Simulation summary

Al2GaN3 in No. 71, under uniaxial strain of +1.6% in the [100] direction, other dimensions fixed; PBEsol+D3(BJ); theoretical smallest valence-to-conduction band gap at the same k-point 2.751 eV [experiment: Al2GaN3 (alloy, P63mc): band gap 4.87 eV (film, optical transmittance and reflectance)]
tungsten ditelluride, 2D slab, biaxial in-plane strain ε = -0.75%; HSE06@PBE (remark: doubtful: the step to a band edge, which was taken from another method's bands, may not hold here); E_vac − E_CBM 3.1 eV
Al3Cu in No. 221; GGA-PBE (remark: doubtful); B_0 93 GPa
fluorite-type CoSi2 in Fm-3m, +1.6% biaxial strain in the (001) plane; GFN1-xTB (tight binding) (remark: without LO-TO splitting); highest-frequency Γ mode without LO–TO splitting 333 1/cm
InKSe2 in No. 122; GGA-PBEsol; mean atomic volume 32 Å^3/atom [experiment: InKSe2 (C2/c): volume 31.17 Å³/atom (diffraction)]
TaK3O8 in No. 121, +1.6% biaxial strain in (001), no Poisson relaxation; r²SCAN; electron effective mass 1.50 m_e
lithium osmate in No. 167, +1.5% biaxial strain in (0001), no Poisson relaxation; GGA-PBEsol; electronic density of states near the Fermi level (within about 0.2 eV) 0.566 states/eV per atom; strain energy per atom 6.361 meV atom⁻¹; average in-plane normal stress (+ tensile, − compressive) 6.564 GPa
BeLa in No. 221; PET-OMAD-S (machine-learned potential); mean atomic volume 22 Å^3/atom
ordered In0.5Ga0.5N in No. 166, at p = 4 GPa; MACE-MPA-0 (machine-learned potential); mean atomic volume 11 Å^3/atom
ordered Zr0.25Ti0.75Si0.75Ge0.25 in No. 6, -1.5% (010) biaxial strain; PET-OMAD-S (machine-learned potential); strain energy per atom 5.726 meV atom⁻¹; average in-plane normal stress (+ tensile, − compressive) -4.005 GPa
TiGe in No. 216; GW (G0W0@PBE); theoretical smallest valence-to-conduction band gap at the same k-point 0.490 eV
cubic perovskite CsCdF3 in Pm-3m; GGA-PBEsol; mean atomic volume 18 Å^3/atom